Calculations on orthorhombic SiP (space group Cmc21) (on the r2SCAN+rVV10 structure) with r2SCAN0 yield a calculated lowest direct bandgap of 2.80 eV. In the lab, it shows a band gap of 1.71 eV.
With evGW0, we obtain for bismite (bismuth trioxide) (using the r²SCAN-relaxed structure) a calculated band gap of 3.67 eV. When it is measured, the band gap is 2.85 eV (α, monoclinic).
Calculations on lead difluoride (PbF₂) (space group Fm3̄m) with vdW-DF-cx yield a second-order elastic constant C33 of 108 GPa, a second-order elastic constant C44 of 21.2 GPa and a second-order elastic constant C66 of 21.2 GPa. In the lab, it shows a C44 of 24.54 GPa (fluorite, single crystal).
With r2SCAN with independent particles and HSE06's gap, where absorption reaches 1 per μm, we obtain for double perovskite Ba2MgWO6 (space group Fm-3m) (on the r2SCAN structure) (remark: by direct transitions alone, 0.31 eV above the indirect gap) a calculated optical band gap energy of 4.65 eV.